Simulation summary

| Compound | Symmetry | System | Theory | Remark | Average volume per atom [Å^3/atom] | measured |
|---|---|---|---|---|---|---|
| GaZn$_{5}$Zr | P4/mmm | - | HSE06 hybrid DFT | - | 17.6 | - |
| PtRh$_{2}$Ru | I$\bar{4}$m2 | +1.5% [001] uniaxial strain | r2SCAN+rVV10 | - | 14.0 | - |
| orthorhombic S$_{2}$Si | - | -0.75% [010] uniaxial strain | SevenNet-l3i5+D3(BJ) (machine-learned potential) | - | 23.2 | unstrained S2Si (Ibam): volume = 24.96 Å³/atom (diffraction) |
| AlAs$_{4}$Ga$_{5}$P$_{2}$ | R3 | - | DFT-LDA | - | 21.4 | - |
| BCaIr$_{3}$ | Pm$\bar{3}$m | - | HSE06 hybrid DFT | - | 14.4 | - |
| Mg$_{2}$P$_{4}$PbSi | I$\bar{4}$ | - | HSE06 hybrid DFT | - | 23.4 | - |
| BCuHg$_{2}$S$_{4}$ | I$\bar{4}$ | +0.75% [100] uniaxial strain | PET-OMat-S (machine-learned potential) | - | 19.7 | - |
| Fe$_{2}$IrRuSi$_{4}$Sr$_{2}$ | C222 | - | DFT (PBEsol) | - | 16.9 | - |
| Hf3Se | Cmcm | - | HSE06 hybrid DFT | - | 20.1 | - |
| AgCu$_{3}$Ni | Imm2 | +3% (001) biaxial strain | DFT (PBEsol) | - | 12.5 | - |
| epsilon-NTa | P$\bar{6}$2m | - | DFT (PBEsol) | - | 11.2 | volume = 11.34 Å³/atom (diffraction) |
| AlGa$_{3}$P$_{2}$Sb$_{2}$ | Cmm2 | - | DFT (PBEsol) | - | 24.2 | - |
| ordered MgSe$_{0.5}$S$_{0.5}$ | P$\bar{4}$m2 | superlattice with 3/3 periodicity | WC | - | 25.0 | - |
| TaNb3V4Al4 | Pmm2 | - | SevenNet-0 (machine-learned potential) | doubtful: it relaxed to a cell whose proportions differ from the given one's by over 8% | 15.8 | - |
| ordered Al$_{0.25}$Ga$_{0.75}$P | P3m1 | - | r2SCAN meta-GGA | - | 20.3 | - |
| AlAu$_{2}$Ta | P6$_{3}$/mmc | - | r2SCAN meta-GGA | - | 17.5 | - |
| Cu2Ag | Fd-3m | - | PET-OMat-S (machine-learned potential) | - | 14.0 | - |
| monoclinic francium gold copper selenide (FrAu₂CuSe₂) | C2/m, no. 12 | +2% [010] uniaxial strain | r2SCAN meta-GGA | - | 32.5 | - |
| Zr2Ag2GaAl | P-6m2 | - | DFT (PBEsol) | - | 17.9 | - |
| famatinite In$_{0.25}$Ga$_{0.75}$As | - | at 1.5 GPa | HSE06 hybrid DFT | - | 23.7 | - |
| Ge$_{3}$In$_{2}$La$_{2}$Si | P3m1 | - | r2SCAN meta-GGA | - | 24.7 | - |
| BrF$_{6}$Rb | R$\bar{3}$m | - | r2SCAN+D3(BJ)-ATM | - | 16.2 | - |
| zinc-blende CdTe | - | +1.6% [110] uniaxial strain | PBEsol+D3 | - | 33.8 | unstrained CdTe (F-43m): volume = 34.01 Å³/atom (diffraction) |
| Ga$_{6}$InP$_{7}$ | Imm2 | - | DFT (PBEsol) | - | 20.8 | - |